First-principles data

Task: estimate the PET-OMat-S (machine-learned potential) result for Ti3VSi4 [Pmmm] (-2.4% uniaxial strain along [100]).
Answer: mean atomic volume 14.2 Å^3/atom

Task: estimate the PBE+D3(BJ) result for HfSn3S8 [C2/m].
Answer: direction-averaged hole mass mh (harmonic mean) 0.547 m₀

Q: What does r2SCAN give for AgCu5Sn2 [Pmm2] (-1.6% biaxial strain in the (001) plane) (remark: doubtful: the k-mesh, or the interpolation on it, may be too coarse)?
A: The cell length b is 5.697 Å, the lattice parameter c is 4.871 Å, the shortest Cu nearest-neighbour distance is 2.601 Å and the distance from copper to the furthest atom in its first coordination sphere is 3.096 Å.

Q: What does r2SCAN give for Hf3SnO8 [P-4m2] (at 6 GPa)?
A: The unit-cell edge length a is 3.536 Å, the lattice parameter c is 10.34 Å, the density is 10.05 g/cc and the average nearest-neighbour interatomic distance is 2.035 Å.

Q: What does PET-OMAD-S (machine-learned potential) give for Ga5AlN6 [P3m1]?
A: The arithmetic mean of the Voigt and Reuss shear moduli is 103.8 GPa, the E_VRH is 262.5 GPa, the elastic constant C11 is 340.0 GPa, the elastic constant C12 is 131.8 GPa, the elastic constant C13 is 90.83 GPa and the elastic constant C33 is 365.9 GPa.

Q: What does PBE give for LaLuAl2O6 [I-42m] (-1% uniaxial strain along [110])?
A: The direction-averaged hole mass mh (harmonic mean) is 1.089 m₀, the strain energy per atom is 0.804 meV/atom and the axial stress under uniaxial loading (tensile positive) is -2.423 GPa.

Task: estimate the PET-OMat-S (machine-learned potential) result for an ultrathin sheet of MnGa2S4 (+2.25% biaxial strain in its plane).
Answer: strain energy per atom 6.521 meV/atom and average in-plane stress (tensile positive) 2.607 N/m

Q: What does rev-vdW-DF2 give for MoSnS4 [C2/m]?
A: The mean distance d_avg of the 6 nearest atoms from the Mo site is 2.433 Å.

Experimentally, HfSiO4 (I41/amd) has a volume of 10.73 Å³/atom (diffraction).
Q: What does TPSS give for HfSiO4 [Imm2]?
A: The mean atomic volume is 23.9 Å^3/atom.

Task: estimate the rSCAN result for LiPb2ReO6 [Fm-3m] (remark: doubtful; without LO-TO splitting).
Answer: ω_max(Γ) 833 cm⁻¹

When CaAuAs (P63/mmc) is measured, a = 4.378, c = 7.939 Å (hexagonal, powder XRD).
Task: estimate the PBEsol result for CaAuAs [P63/mmc].
Answer: unit-cell edge length a 4.386 Å, lattice parameter c 7.859 Å, density 7.913 g/cc, average nearest-neighbour interatomic distance 2.757 Å, shortest Au nearest-neighbour distance 2.532 Å and distance from gold to the furthest atom in its first coordination sphere 2.532 Å

In experiments on unstrained GaS (P63/mmc), the smallest direct gap is 2.8 eV (298 K, approximate one-photon absorption edge).
Task: estimate the HSE06@PBE result for β-GaS (-1.6% biaxial strain in the (0001) plane).
Answer: calculated direct gap Eg,dir 2.955 eV